Calculated properties

[AM05] CsH in P6_3/mmc: volume per atom = 32 Å³/atom; vs measured: CsH (Fm-3m): volume 32.40 Å³/atom (diffraction)
[HSE06 hybrid DFT] Pd2B in Pnnm, -1.2% biaxial strain parallel to (100): volume per atom = 12 Å³/atom; vs measured: unstrained Pd2B (Pnnm): volume 12.47 Å³/atom (diffraction)
[HISS+SOC] TiZr4ScSi4 in P4/m: density of states within about 0.2 eV of the Fermi energy = 0.549 states/eV per atom
[DFT-LDA] ordered MgS0.25Se0.5Te0.25 in P-4m2: enthalpy of formation = -1.2 eV/atom
[r2SCAN meta-GGA] MgRbAsBr6 in P312: ω_max(Γ) of the simulation cell = 264.4 cm^-1
[r2SCAN meta-GGA] AlZn2Rh4Hf in P4/mmm: phonon-limited basal-plane resistivity at 300 K = 8.091 uOhm cm, e-ph resistivity at 300 K (I ∥ c) = 6.855 uOhm cm, electron-phonon coupling strength λ = 0.104, mean free path l_e of conduction electrons at 300 K = 31.16 nm
[DFT (PBEsol)] Ga2ZnSeS3 in Cm: volume per atom = 21 Å³/atom
[optB88-vdW] Ni2Co in I4/mmm, +0.5% biaxial strain parallel to (001): volume per atom = 11 Å³/atom
[SevenNet-l3i5 (machine-learned potential)] LaPtGe2Al in I4mm (remark: without LO-TO splitting): maximum zone-center phonon frequency (no LO-TO splitting) = 340 cm^-1
[r2SCAN meta-GGA] BiInRb2I6 in R3: calculated band gap = 1.2 eV
[PET-OMAD-S (machine-learned potential)] AuAgTa2Zr2 in P4mm: volume per atom = 19 Å³/atom
[DFT-LDA] SnIn2ZnN4 in I-42m: second-order elastic constant C44 = 87.08 GPa, Poisson's ratio (Hill) = 0.326, aggregate compressional wave velocity V_P = 5.669 km/s, polycrystalline transverse sound velocity = 2.881 km/s, θ_D^el = 396.3 K